Computed values

crystal, symmetry, system, theory, remark, result, observed
tetragonal SrSnC, No. 129, in the unit cell of SrSnN, r2SCAN meta-GGA, -, ρ × λ parallel to the c axis 32.34 10⁻¹⁶ Ω m², -
monoclinic dialuminum triselenide, No. 9, "(001) in-plane biaxial strain of +2%, no out-of-plane cell relaxation", DFT (PBEsol), -, frequency of the lowest Γ-point optical mode (negative values denote imaginary frequencies) 47.12 1/cm; direction-averaged optical dielectric constant 6.102; polarization-averaged long-wavelength refractive index 2.470, -
orthorhombic LaYSe3, No. 43, -, r2SCAN meta-GGA, -, formation energy per atom -2.22 eV/atom, -
tetragonal LaIr2B2N, No. 139, -, DFT-LDA, -, formation energy per atom -1.08 eV/atom, -
tetragonal Nb3WMo4, No. 123, -, HSE06 hybrid DFT, without LO-TO splitting, ω_max(Γ) 271 1/cm, -
tetragonal CoNiAl4, No. 123, -, DFT (PBEsol), -, calculated VBM–CBM gap 0.00 eV, -
orthorhombic K2CuAuO4, No. 38, -, MACE-MPA-0+D3(BJ) (machine-learned potential), -, frequency of the lowest Γ-point optical mode (negative values denote imaginary frequencies) 77.99 1/cm, -
rhombohedral Cd4SSe2Te, No. 160, "(10-10) in-plane biaxial strain of +2%, no out-of-plane cell relaxation", Stillinger-Weber (force field), -, energy difference ΔE with respect to the unstrained lattice 8.451 meV atom⁻¹; avg. in-plane stress (+ = tension) 2.303 GPa, -
post-perovskite magnesium metagermanate, No. 63, "biaxial ε∥ = -1%, (010) plane", SCAN, -, energy difference ΔE with respect to the unstrained lattice 3.291 meV atom⁻¹; avg. in-plane stress (+ = tension) -5.237 GPa, -
hexagonal WNb3C4, No. 187, -, r2SCAN+D3(BJ)-ATM, -, density of states within about 0.2 eV of the Fermi energy 0.685 states/eV per atom, -
tetragonal SnGe4C, No. 119, -, v2-sregTM, "doubtful: the average over energy may be far from the value at the Fermi level itself, and can even change the other way", density of states within about 0.2 eV of the Fermi energy 0.187 states/eV per atom, -
orthorhombic TiMo2Al9, No. 69, -, DFT (PBEsol), -, density of states within about 0.4 eV of the Fermi energy 0.387 states/eV per atom, -
orthorhombic Pt2B, No. 58, -, r2SCAN+SOC, -, average volume per atom 13.1 Å^3/atom, -
KRhS2, P-3m1, -, DFT (PBEsol), -, frequency of the lowest Γ-point optical mode (negative values denote imaginary frequencies) 103.1 1/cm, -
AgCaAlTe3, P1, -, SevenNet-l3i5 (machine-learned potential), doubtful, formation energy per atom -0.73 eV/atom, -
rhombohedral Mg3InGaO6, No. 160, -, MACE-MPA-0 (machine-learned potential), -, G_VRH 50.46 GPa; polycrystalline Young's modulus (Hill) 134.0 GPa; c11 195.8 GPa; c12 105.4 GPa; c13 88.12 GPa; c33 212.7 GPa, -
orthorhombic Hg3S2Se, No. 36, -, DFT (PBEsol), without LO-TO splitting, ω_max(Γ) 275 1/cm, -
Mg4CuGa, I422, +3% biaxial strain in the (100) plane, HSE03, -, density of states within about 0.2 eV of the Fermi energy 0.308 states/eV per atom; energy difference ΔE with respect to the unstrained lattice 4.354 meV atom⁻¹; avg. in-plane stress (+ = tension) 1.390 GPa, -
ZrRu2Sn, Fm-3m, +0.5% biaxial strain in the (001) plane, HSE06 hybrid DFT, -, average volume per atom 16.5 Å^3/atom, -
LiZrBi, P4/nmm, on the lattice of ScZrBi, DFT (PBEsol), -, frequency of the lowest Γ-point optical mode (negative values denote imaginary frequencies) -71.79 1/cm, -
wurtzite aluminium nitride, -, [0001] axis strained uniaxially by +0.5%, r2SCAN meta-GGA, -, average volume per atom 10.4 Å^3/atom, unstrained AlN (P63mc): volume = 10.43 Å³/atom (diffraction)
tetragonal CuAgHgSiTe4, No. 82, -, DFT-LDA, -, average volume per atom 28.0 Å^3/atom, -
tetragonal Cu3WAs2, No. 115, in the unit cell of CrCu3As2, r2SCAN+SOC, -, density of states within about 0.2 eV of the Fermi energy 0.305 states/eV per atom, -
orthorhombic V2TaSn, No. 63, "biaxial ε∥ = -0.75%, (001) plane", BEEF-vdW, -, average volume per atom 16.4 Å^3/atom, -
tetragonal TaMo2, No. 123, -, EAM (force field), -, bulk modulus B 235 GPa, -
MnRh, Pm-3m, -, HSE06 hybrid DFT, -, density of states within about 0.2 eV of the Fermi energy 0.467 states/eV per atom; degree of spin polarisation around EF 6.65 %; maximum spin magnetic moment on a single atom 4.310 μB, "MnRh (tetragonal CuAu (L1_0) type, P4/mmm): ordered moment = 2.3 μB (for Mn, 77 K, neutron diffraction)"
Al3As2Sb, I-4m2, +0.75% biaxial strain in the (110) plane, r2SCAN meta-GGA, -, energy difference ΔE with respect to the unstrained lattice 0.926 meV atom⁻¹; avg. in-plane stress (+ = tension) 0.790 GPa, -
monoclinic InGaAlSb3, No. 9, -, DFT (PBEsol), without LO-TO splitting, ω_max(Γ) 309 1/cm, -
Li3Sc3Ag3Al2Ga, Imm2, -, MACE-MPA-0 (machine-learned potential), -, G_VRH 34.79 GPa; polycrystalline Young's modulus (Hill) 89.59 GPa; frequency of the highest optical mode at Γ in the computed cell 375.9 1/cm; excess enthalpy over a mechanical mixture of F-43m LiScAgAl and F-43m LiScAgGa 1.435 meV atom⁻¹; Hill-averaged Poisson ratio 0.288; polycrystalline longitudinal elastic wave velocity vl 4.887 km s⁻¹, -
tetragonal Cs2CaCdP2, No. 115, -, DFT (PBEsol), -, bulk modulus B 25 GPa, -
Ba2Mg2P2O, P63/mmc, -, r2SCAN+D4, -, calculated VBM–CBM gap 1.52 eV, -
rhombohedral RuNi2Ge4, No. 166, -, DFT (PBEsol), -, frequency of the lowest Γ-point optical mode (negative values denote imaginary frequencies) 100.4 1/cm, -